Simulation summary

formula & symmetry & case & method & remark & result & experimental value \\
\hline
CrMoB$_8$ & No. 12 & constrained to the CrMnB$_8$ lattice & GGA-PBEsol & - & density of states within about 0.2 eV of the Fermi energy 0.110 states/eV per atom & - \\
CuZn$_4$As$_3$ & No. 187 & - & GGA-PBEsol & - & density of states within about 0.2 eV of the Fermi energy 0.294 states/eV per atom & - \\
Bi$_3$ZnN & No. 221 & constrained to the Ir$_3$ZnN lattice & WC & doubtful & density of states within about 0.2 eV of the Fermi energy 0.554 states/eV per atom & - \\
ordered In$_{0.8}$Ga$_{0.2}$P$_{0.2}$As$_{0.8}$ & No. 107 & uniaxial [100] strain of -1.5% & GGA-PBE & - & density of states within about 0.2 eV of the Fermi energy 0.553 states/eV per atom; strain-induced change in total energy 0.813 meV atom⁻¹; σ (uniaxial, tension positive) -0.895 GPa & - \\
TaNbRu$_5$Co & No. 71 & uniaxial [100] strain of +3% & GGA-PBEsol & - & density of states within about 0.2 eV of the Fermi energy 1.208 states/eV per atom & - \\
TiReSe$_4$ & No. 187 & - & r2SCAN meta-GGA & - & density of states within about 0.2 eV of the Fermi energy 0.471 states/eV per atom; spin polarization ratio near the Fermi energy 67.18 %; max. atomic spin moment m$_s$ 0.631 μB & - \\
cadmium tin phosphide & No. 156 & uniaxial [11$\bar{2}$0] strain of +0.5% & PBE+D3(BJ) & - & density of states within about 0.2 eV of the Fermi energy 0.138 states/eV per atom & - \\
TaSnS$_2$ & No. 194 & - & GGA-PBEsol & - & density of states within about 0.2 eV of the Fermi energy 0.269 states/eV per atom & - \\
HfNbSe$_2$Te$_2$ & - & two-dimensional crystal & GGA-PBE & - & density of states within about 0.2 eV of the Fermi energy 0.500 states/eV per atom & - \\
Li$_2$NbSe$_2$ & No. 115 & +0.8% equibiaxial strain in (001) & rSCAN & - & density of states within about 0.2 eV of the Fermi energy 0.710 states/eV per atom; strain-induced change in total energy 0.672 meV atom⁻¹; mean in-plane stress σ$_∥$ (positive = tensile) 0.524 GPa & - \\
AlP3N4 & Pmm2 & - & PBE+D3(BJ) & - & density of states within about 0.2 eV of the Fermi energy 0.282 states/eV per atom & - \\
CsCl-type CoFe & - & -2.4% equibiaxial strain in (001) & GGA-PBE & - & density of states within about 0.2 eV of the Fermi energy 0.742 states/eV per atom; mean Fermi speed 3.763 10⁵ m/s; spin polarization ratio near the Fermi energy -59.91 %; max. atomic spin moment m$_s$ 2.713 μB & unstrained CoFe (ordered CsCl type, Pm-3m): ordered moment = 3.05 μB (for Fe, approximate) \\
WC-type niobium nitride & No. 187 & +2% equibiaxial strain in (0001) & optB88-vdW & - & density of states within about 0.2 eV of the Fermi energy 0.135 states/eV per atom; strain-induced change in total energy 19.31 meV atom⁻¹; mean in-plane stress σ$_∥$ (positive = tensile) 13.37 GPa & - \\
cubic SRO & No. 221 & - & GGA-PBE & - & density of states within about 0.2 eV of the Fermi energy 0.503 states/eV per atom; spin polarization ratio near the Fermi energy 1.21 %; polycrystalline shear modulus in the Voigt-Reuss-Hill approximation 82.18 GPa; Young's modulus E in the Hill approximation 211.2 GPa; c$_{11}$ 310.5 GPa; c$_{12}$ 90.46 GPa & SrRuO3 (Pnma): shear modulus = 60.1 GPa (sound velocities), Young's modulus = 161 GPa (sound velocities) \\
AgZn & R-3m & - & GGA-PBE & - & density of states within about 0.2 eV of the Fermi energy 0.273 states/eV per atom & - \\
PdCuSn$_8$ & No. 21 & - & r2SCAN meta-GGA & - & density of states within about 0.2 eV of the Fermi energy 0.368 states/eV per atom & - \\